Calculated properties

[PBEsol] cubic PbCaTiSnO6 (F-43m, cubic), on the lattice of PbCaHfSnO6: mean nearest-neighbour distance = 2.172 Å, average of the 6 shortest interatomic distances from the Ti site = 1.983 Å
[PBE+D3(BJ)] rhombohedral Hf2ZrS6 (R-3, rhombohedral), +1% biaxial strain in the (0001) plane: lowest zone-centre optic mode frequency (negative when imaginary) = 56.03 cm^-1
[PBEsol] tetragonal ordered K0.5Na0.5AlTe2 (I422, tetragonal), +1.5% uniaxial strain along [001] (remark: without LO-TO splitting): top zone-centre optical mode = 331 cm^-1
[r2SCAN] cubic Hf3N4 (I-43d, cubic): calculated energy band gap = 2.2 eV [experiment: Hf3N4 (cubic Th3P4 type, I-43d): band gap = 1.8 eV (nearly direct; spectroscopy combined with theory, soft X-ray spectroscopy)]
[PBE] Ti2AlN (P63/mmc), +1% biaxial strain in the (10-10) plane: density of states within about 0.2 eV of the Fermi energy = 0.476 states/eV per atom
[MACE-MPA-0 (machine-learned potential)] tetragonal Ba2LaAu3O6 (P4/mmm, tetragonal): E_form = -1.7 eV per atom
[LDA] cubic BaZrO3, +1.6% uniaxial strain along [111]: cell parameter a = 4.171 Å, calculated density = 6.330 g cm⁻³, mean nearest-neighbour distance = 2.254 Å, smallest first-neighbour distance of barium = 2.929 Å, longest Ba–X distance (X = first-shell neighbor) = 2.969 Å, mean transverse normal strain = -0.444 % [experiment: unstrained BaZrO3 (Pm-3m): density = 6.26 g/cm³ (pycnometry); unstrained BaZrO3 (cubic perovskite, Pm-3m): a = 4.192 Å (powder, 300 K, X-ray diffraction)]
[PBE+D3(BJ)] Pt2Te2SeS (P3m1): bulk resistivity × MFP, c direction = 27.28 10⁻¹⁶ Ω m²
[optB88-vdW] trigonal ordered SnS1.5Se0.5 (P3m1, trigonal), -1% biaxial strain in the (0001) plane: calculated direct band gap = 0.920 eV
[PBEsol] vacancy-ordered double perovskite Cs2TeCl6, at 3 GPa: low-frequency dielectric constant = 7
[BLYP] monoclinic TaW7 (C2/m, monoclinic), -1.5% biaxial strain in the (001) plane: density of states within about 0.2 eV of the Fermi energy = 0.423 states/eV per atom
[PBE] Ni4SiAs8 (I41/a): cell parameter a = 11.60 Å, c-axis lattice parameter = 6.614 Å
[PBEsol] orthorhombic GeZr2O6 (C222, orthorhombic) (remark: doubtful: it includes the strain energy of another functional's geometry): E_form = -2.7 eV per atom
[PET-OMat-S (machine-learned potential)] tetragonal GeBiSbSe4 (I-4m2, tetragonal): volume = 28 A^3/atom
[LDA] hexagonal SnMoS4 (P-6m2, hexagonal), -1% biaxial strain in the (0001) plane: lowest zone-centre optic mode frequency (negative when imaginary) = 38.80 cm^-1
[PBEsol] monoclinic Ba2TiOF6 (Cc, monoclinic), +1.5% uniaxial strain along [010]: strain energy per atom = 0.609 meV/atom, uniaxial stress (+ tensile, − compressive) = 0.875 GPa